Computed values

Boltzmann equation in r2SCAN, with V's mass set to 180.9 run on sulvanite-type Cu3VTe4 (P-43m), temperature: 300, mass of: V, mass: 180.9 finished: off-diagonal share of the phonon thermal conductivity at 300 K from r2SCAN Boltzmann transport with one atomic species assigned a different mass = 0.81 %, r2SCAN BTE 4ph share of heat-carrying phonon scattering at T = 300 K with mass substitution on one element = 9.1 %, phonon mean free path at 50% cumulative lattice thermal conductivity at 300 K (BTE, r2SCAN, one element's mass changed) = 108.7 nm, lattice thermal conductivity along the a axis at 300 K from the Boltzmann transport equation in r2SCAN with the atomic mass of one element changed = 5.80 W m-1 K-1, b-direction κph at 300 K from the Peierls–Boltzmann equation at the r²SCAN level, with one element assigned a different atomic mass = 5.80 W m-1 K-1, c-axis lattice thermal conductivity at 300 K from the Boltzmann transport equation in r2SCAN with the atomic mass of one element altered = 5.80 W m-1 K-1
r²SCAN run on kesterite-type Ag₂ZnGeS₄ finished: formation enthalpy = -0.49 eV atom⁻¹; vs expt.: Ag2ZnGeS4 (phase not stated): formation enthalpy -449.2 kJ/mol (298.15 K, from equilibrium with GeS, GeS2 and ZnS, extrapolated from about 500 K, EMF of galvanic cells)
r²SCAN run on SrSn2As2 (R-3m) finished: mean atomic volume = 28.1 Å3/atom; vs expt.: volume 27.27 Å³/atom (diffraction)
r²SCAN run on AgAuI₂ (Cc, no. 9) finished: formation enthalpy = -0.17 eV atom⁻¹
r2SCANh run on Li₅BaYHgSb₄ (P3m1, no. 156) finished: calculated direct band gap = 0.49 eV, mass density = 5.41 g/cm^3, energy relative to competing phases = 22 meV atom⁻¹
r²SCAN run on ZnGaAsS (Pmm2) finished: formation enthalpy = -0.69 eV atom⁻¹
Boltzmann equation in PET-MAD, on a structure that the potential relaxed and DFT didn't run on NaScS₂ (R-3m, no. 166), temperature: 300, grain: 20 finished: average phonon thermal conductivity at 300 K from Boltzmann transport with an ML potential = 6.97 W m-1 K-1, BTE-calculated κ_latt in the direction of easiest heat flow at 300 K (ML interatomic potential) = 8.69 W m-1 K-1, lattice contribution to the thermal conductivity at 300 K, minimized over direction (Boltzmann equation, ML interatomic potential) = 3.54 W m-1 K-1, ratio of κL along the most conductive direction to that along the least conductive at 300 K (Boltzmann transport, ML interatomic potential) = 2.45, average isotopically pure lattice thermal conductivity at 300 K (BTE, machine-learning potential) = 7.01 W m-1 K-1, phonon ⟨Γ/ω⟩ at 300 K (MLIP, BTE) = 1.26 %
r²SCAN run on BeAl₂S₄ (I-4, no. 82) finished: formation enthalpy = -1.24 eV atom⁻¹